At the r2SCAN level, IrTlCs2F6 (space group Fm-3m) shows a volume of 20.0 Å³ per atom.
According to r2SCAN+rVV10, BaH2 (space group P63/mmc) has a volume of 16.7 Å³ per atom. Experimentally, BaH2 (Pnma) has a volume of 18.54 Å³/atom (diffraction).
According to HSE06, CuTaBa3As4 (space group P21/m) has a volume of 30.8 Å³ per atom.
According to r2SCAN, Zn4CuLa (space group P-6m2) has a volume of 17.3 Å³ per atom.
At the r2SCAN+rVV10 level, Ta4AgS8 (space group Pm) shows a volume of 19.6 Å³ per atom.
At the r2SCAN level, MgLiN (space group F-43m) shows a volume of 10.2 Å³ per atom.
At the PBE level, YGe2 (space group P6/mmm) shows a volume of 22.0 Å³ per atom.
At the r2SCAN level, Ti3Rb2O7 (space group C2/m) shows a volume of 15.8 Å³ per atom.